Simulation summary

PBE predicts that orthorhombic Sn₃PbO₈ (Cmmm) has a compression modulus of 154 GPa.
In experiments on SnSe (alpha-SnSe, GeS type, orthorhombic Pnma), the bulk modulus is 31.1 GPa (synchrotron powder XRD in DAC). PBE predicts that rocksalt SnSe (Fm-3m) has a compression modulus of 48 GPa.
PBE gives cubic SnRbBr₃ (Pm-3m) a compression modulus of 20 GPa.
LDA predicts that cubic YLi₂ (Fd-3m) has a compression modulus of 28 GPa.